DFT results

| Formula | Symmetry | Case | Functional | Remark | Result | measured |
|---|---|---|---|---|---|---|
| Rh2SbAsSe2 | P21 | - | optB86b-vdW | doubtful: it includes the strain energy of another functional's geometry | E_form -0.54 eV per atom | - |
| Ir | - | - | r2SCAN meta-GGA | - | unit-cell edge length a 3.845 Å; D_calc 22.46 g/cm3; mean nearest-neighbor separation 2.719 Å; distance from iridium to the closest atom in its first coordination shell 2.719 Å; first-shell Ir bond distance (max.) 2.719 Å | a = 3.838 Å (fcc), density 22.65 g/cm³ (native iridium) |
| CaCuIn2 | #63 | under an applied pressure of 0.5 GPa | PET-OMat-S (machine-learned potential) | - | frequency of the lowest Γ-point optical mode (negative values denote imaginary frequencies) 64.94 cm-1 | - |
| W2Cu | #69 | fixed W2Ag cell | r2SCAN meta-GGA | - | DOS near EF (about ±0.2 eV) 0.683 states/eV per atom; average vF 4.789 10⁵ m/s | - |